DFT results

[PBE] Hf₃Si₃N₈ (P6̄): volume = 13.7 Å³ per atom
[r2SCANh] rutile GeO2 (P42/mnm), at 15 GPa: theoretical smallest direct gap = 4.084 eV [measured: GeO2 (rutile, P42/mnm) at ambient pressure: band gap 4.6 eV]
[PW91] Ga₃In₂AlN₆ (Cm), +1.5% uniaxial strain along [100]: theoretical band gap = 0.94 eV
[PBEsol] 4H-SiC, at 8 GPa (remark: without LO-TO splitting): top optical phonon = 939 cm⁻¹ [measured: SiC (3-layer polytype, F-43m) at ambient pressure: highest zone-centre phonon 795 cm⁻¹ (Raman)]